DFT results

When PdTa2O6 [P42/mnm, no. 136] (in the NiTa2O6 lattice) is calculated with hybrid DFT (HSE06) (remark: doubtful: a missing or small moment may come from starting with too little spin, or none), the theoretical band gap is 0.00 eV.

When ordered CdSe0.8Te0.2 [R3m, no. 160] is calculated with DFT (r2SCAN), the theoretical band gap is 0.45 eV. Experiment gives CdSe0.8Te0.2 (alloy, P63mc) a band gap of 1.56 eV (film, optical absorption).

When Ca3Ta2O3Se4 [P63, no. 173] (in the Ca3Ta2O3S4 lattice) is calculated with HSE12s, the theoretical band gap is 0.00 eV.

We ran DFT (PBEsol) on Fe4PtNi [P6/mmm] (+1% biaxial strain in the (0001) plane) and found that its theoretical band gap is 0.00 eV.

We ran vdW-DF-cx on OsGaO4 [P21/c, no. 14] and found that its theoretical band gap is 0.00 eV.

When Ga2InPAs2 [P3m1, no. 156] is calculated with Hartree-Fock, the theoretical band gap is 6.62 eV.

When CuAu3Ag2In4Sn2 [Fmm2, no. 42] is calculated with r2SCAN+SOC, the theoretical band gap is 0.00 eV.

When CaCu4P2 [Cmmm] is calculated with DFT (r2SCAN), the theoretical band gap is 0.00 eV.

We ran r2SCAN+D3(BJ) on Ag2SnCl6 [R-3] (-2% biaxial strain in the (0001) plane) and found that its theoretical band gap is 2.25 eV.

When 3R delafossite YCuO2 (+3% (0001) biaxial strain, out-of-plane dimension fixed) is calculated with hybrid DFT (HSE06), the theoretical band gap is 3.94 eV. Experiment gives unstrained YCuO2 (phase not stated) an optical gap of 3.5 eV.

When Ag2SiSe3 [Cc] is calculated with DFT (LDA), the theoretical band gap is 0.91 eV.

We ran HSE03 on TaPt3Se8 [C2/m, no. 12] (under uniaxial strain of -1.6% in the [001] direction) and found that its theoretical band gap is 0.00 eV.